Computed values

In2AlGaP3As (space group Pmm2)
functional: PBE
remark: doubtful
total (electronic + ionic) dielectric constant: 13.8

In4Ga2P3As3 (space group No. 8), -1% uniaxial deformation along [001]
functional: PBEsol
energy difference ΔE with respect to the unstrained lattice: 0.498 meV/atom
tension-positive uniaxial stress: -0.605 GPa

ordered Zn0.5Cd0.5Te (space group No. 156), -2.25% uniaxial deformation along [11-20]
functional: optB88-vdW
electron effective mass: 0.06 m_e

tantalum monoarsenide (space group No. 194)
functional: r2SCAN
volume: 17.3 Å3/atom

HfCoPt6 (space group No. 123)
functional: r2SCAN
magnetic moment per atom: 0.00 μ_B/atom

Mo6AlPt (space group Pm-3)
functional: PBEsol
formation energy from the elements: -0.20 eV/atom

rock-salt InN (space group Fm-3m)
functional: r2SCAN
volume: 12.6 Å3/atom
measured: InN (P63mc): volume = 15.39 Å³/atom (diffraction)

Ge2Sb2Se2Te3 (space group No. 8), +1% uniaxial deformation along [100]
functional: r2SCAN
volume: 30.7 Å3/atom

chromium orthoniobate (space group No. 119), +3% equibiaxial strain in (001)
functional: r2SCAN
(001) out-of-plane strain: -2.668 %

hexagonal lanthanum(III) oxide, +1% uniaxial deformation along [11-20]
functional: MACE-MPA-0 (machine-learned potential)
minimum optical phonon frequency ω_min at the Γ point (imaginary modes negative): 90.29 1/cm

bct Sn (space group I4/mmm), -2.4% uniaxial strain along [100]
functional: r2SCAN
length of lattice vector c: 3.447 angstrom
ρ: 7.334 g/cc
mean nearest-neighbor separation: 3.283 angstrom
min. Sn–1NN distance: 3.283 angstrom
maximum distance from Sn to its first-shell neighbors: 3.447 angstrom
mean lateral strain ε_lat: 0.826 %
measured: unstrained Sn (A5, I41/amd): density = 7.3 g/cm³ (298 K); unstrained Sn (I4/mmm): a = 3.182, c = 5.831 Å (diffraction)

Hf3ZrO8 (space group Pmm2)
functional: PBE0@PBE
calculated band-gap energy: 7.11 eV

GeHf2O6 (space group C222), +1.5% biaxial strain in the (100) plane
functional: PBE
remark: doubtful
minimum optical phonon frequency ω_min at the Γ point (imaginary modes negative): 36.39 1/cm

ordered Hf0.5Zr0.25Ti0.25O2 (space group No. 21), -0.8% uniaxial deformation along [001]
functional: PET-OMAD-S (machine-learned potential)
volume: 13.3 Å3/atom

PdPt3Ge2Si2 (space group No. 6)
functional: SevenNet-0 (machine-learned potential)
minimum optical phonon frequency ω_min at the Γ point (imaginary modes negative): -30.27 1/cm

2H-niobium disulphide (space group No. 194), 4 GPa
functional: PBE
average DOS within approximately ±0.2 eV of the Fermi level: 0.843 states/eV per atom

PbZrO2Se (space group No. 123), constrained to the BaZrO2Se lattice
functional: MACE-MPA-0 (machine-learned potential)
Voigt–Reuss–Hill shear modulus: 40.12 GPa
E_VRH: 104.9 GPa
elastic stiffness constant C11: 176.5 GPa
elastic stiffness constant C12: 77.20 GPa
elastic stiffness constant C13: 36.77 GPa
elastic stiffness constant C33: 165.8 GPa

SbB3N4 (space group Pmm2), at 1.5 GPa
functional: rev-vdW-DF2
average DOS within approximately ±0.4 eV of the Fermi level: 0.097 states/eV per atom

AgAuSn (space group No. 139), -1.5% uniaxial deformation along [110]
functional: PBEsol
calculated band-gap energy: 0.00 eV

1T-FeCl2 (space group P-3m1), started as octahedral (1T)
functional: r2SCAN+rVV10
remark: doubtful: it includes the strain energy of another functional's geometry
energy relative to the R-3m phase: -0.08 meV/atom

InAlSb2 (space group R3m), -3% uniaxial strain along [0001]
functional: PBE
volume: 32.6 Å3/atom

MnFePtNi9 (space group Amm2), +2.4% biaxial strain in the (001) plane, other dimensions held
functional: SevenNet-0 (machine-learned potential)
energy difference ΔE with respect to the unstrained lattice: 16.94 meV/atom
average in-plane normal stress (+ tensile, − compressive): 9.368 GPa

Au3CuSn4 (space group P2/m), -0.8% biaxial strain in the (010) plane
functional: PW91
average DOS within approximately ±0.2 eV of the Fermi level: 0.332 states/eV per atom

HfSeO, two-dimensional crystal
functional: r2SCAN
remark: doubtful
ionization potential (IP): 3.80 eV